Calculated properties

## TiNi<sub>2</sub>Al in Fm-3m
GGA-PBEsol results
remark: without LO-TO splitting
ω<sub>max</sub>(Γ): 328 cm⁻¹

## NaAg<sub>2</sub>InCl<sub>6</sub> in R3, -3% isotropic strain within the (0001) plane
GGA-PBEsol results
remark: without LO-TO splitting
ω<sub>max</sub>(Γ): 268 cm⁻¹

## Pt<sub>4</sub>Te<sub>4</sub>SSe<sub>3</sub> in Cm
rVV10 results
compression modulus: 53 GPa

## β-V2O5 in P21/m, +2.4% uniaxial strain along [100]
HSE06+D3(BJ) results
remark: without LO-TO splitting
ω<sub>max</sub>(Γ): 1158 cm⁻¹
observed: unstrained V2O5 (P21/m): highest zone-centre phonon = 1017 cm⁻¹ (powder, Raman spectroscopy)

## CdGa<sub>2</sub>O<sub>4</sub> in P-42m, +2.4% isotropic strain within the (001) plane
r2SCAN+D4 results
static dielectric constant: 7.4

## brookite TiO<sub>2</sub>, uniaxial [001] strain of +0.8%
PET-OMat-S+D3(BJ) (machine-learned potential) results
atomic volume: 10.9 Å^3/atom
observed: unstrained TiO2 (Pbca): volume = 10.72 Å³/atom (diffraction)

## Mg4HgO5 in I4/m
GGA-PBEsol results
remark: without LO-TO splitting
ω<sub>max</sub>(Γ): 578 cm⁻¹

## L12-ordered NiPt<sub>3</sub>
TM results
mean density of states in a window of roughly ±0.2 eV centred on E<sub>F</sub>: 1.487 states/eV per atom
mean Fermi speed: 3.029 10⁵ m/s
maximum atom-resolved spin moment: 0.818 Bohr magnetons

## WRu<sub>2</sub>Cu in Fm-3m
GGA-PBEsol results
remark: without LO-TO splitting
ω<sub>max</sub>(Γ): 227 cm⁻¹

## Zr<sub>3</sub>S<sub>2</sub>Te<sub>4</sub> in P3m1
HSE results
theoretical electronic band gap: 0.00 eV

## Ba<sub>2</sub>LuPO<sub>6</sub> in Fm-3m
r²SCAN results
remark: without LO-TO splitting
ω<sub>max</sub>(Γ): 755 cm⁻¹

## Mg<sub>3</sub>ZnO<sub>4</sub> in Cmmm, +2% isotropic strain within the (001) plane
r²SCAN results
E<sub>strain</sub>: 8.480 meV per atom
average of the two in-plane principal stresses (tension taken as positive): 7.287 GPa